Simulation summary

According to optB88-vdW, Ag₃Se₄Zr (#25) has a density of states within about 0.4 eV of the Fermi level of 0.418 states/eV per atom.
At the r2SCAN+SOC level, UFe4Al8 (I4/mmm) (remark: doubtful) shows a density of states within about 0.4 eV of the Fermi level of 0.601 states/eV per atom, a largest spin moment on one atom of 2.287 μB and a largest orbital moment on one atom, in size of 1.076 μB. In experiments on UFe4Al8 (I4/mmm), the ordered moment is 1.08 μB (for Fe, the antiferromagnetic component of a canted Fe moment, at 4.2 K, by neutron diffraction, on a single crystal).
According to DFT (LDA), C₂GaMo₃ (#194) (same cell size and shape as Nb₃GaC₂) has a density of states within about 0.4 eV of the Fermi level of 0.718 states/eV per atom.
At the DFT-HSE06 level, URh2Ge2 (I4/mmm) shows a density of states within about 0.4 eV of the Fermi level of 0.374 states/eV per atom and a largest spin moment on one atom of 2.630 μB.
According to HISS, As₂EuPd₂Sr (#44) has a density of states within about 0.4 eV of the Fermi level of 0.441 states/eV per atom, a spin polarisation near the Fermi level of 21.15 % and a largest spin moment on one atom of 6.892 μB.
According to LAK, HfN₂W (#174) (-0.8% (10-10) biaxial strain) has a density of states within about 0.4 eV of the Fermi level of 0.145 states/eV per atom.
According to DFT-r2SCAN, CrGaNi₂ (#221) (remark: not the ground state) has a density of states within about 0.4 eV of the Fermi level of 0.797 states/eV per atom, a spin polarisation near the Fermi level of 10.53 % and a largest spin moment on one atom of 2.899 μB.
At the DFT-PBEsol level, BiSb₃Y₄ (#65) shows a density of states within about 0.4 eV of the Fermi level of 0.155 states/eV per atom and an energy relative to the I4/mmm order of -0.921 meV/atom.